DFT results

Crystal, Space group, System, lab value, Method, Remark, Result
monoclinic InScAl2N4, Pm, -, -, PBEsol, -, average Sc-site bond length (4 nearest neighbors) 2.093 Å
CsCl-type ScAl, -, -, -, PBEsol, -, density of states within about 0.2 eV of the Fermi energy 0.407 states/eV per atom; average Fermi velocity 4.496 10⁵ m/s
cubic K2Te, Fm-3m, +0.5% isotropic strain within the (110) plane, unstrained K2Te (Fm-3m): volume 46.50 Å³/atom (diffraction), LDA, -, cell volume per atom 42 Å³ per atom
ZrSnTe4, -, 2D sheet, -, LDA, -, work function Φ 5.3 eV
trigonal HfMo2N3, P-3m1, -, -, r²SCAN, doubtful: it includes the strain energy of another functional's geometry, ΔE_f -0.8 eV atom⁻¹
rhombohedral Sb3As, R-3m, -, -, PBE, without LO-TO splitting, maximum zone-center phonon frequency (no LO-TO splitting) 177 1/cm
NbTi3Ge4, Pmmm, +3% shear strain between [100] and [001], -, PBEsol, -, mean nearest-neighbour (NN) spacing 2.566 Å; minimum distance from Ti to its nearest neighbors 2.541 Å; longest Ti–neighbour distance in the first coordination sphere 3.003 Å
TiWRu2, P4/mmm, -, -, MACE-MPA-0 (machine-learned potential), -, ΔE_f -0.3 eV atom⁻¹
orthorhombic MnCoPtNi, Pmmm, +4.5% isotropic strain within the (001) plane, -, PBE, -, theoretical bandgap 0.0 eV
trigonal Ta2CN, P3m1, -1% isotropic strain within the (0001) plane, -, PBE, -, "density of states within about 0.2 eV of the Fermi energy 0.580 states/eV per atom; average Fermi velocity 3.464 10⁵ m/s; strain energy E_s 2.321 meV per atom; average in-plane normal stress (+ tensile, − compressive) -2.720 GPa"
Sb2Se3, -, "sheet, +1% biaxial strain in its plane", -, MS2, -, ionization energy 5.4 eV
wurtzite MnSe, -, -, -, PET-OMat-S (machine-learned potential), not the ground state, B_0 47 GPa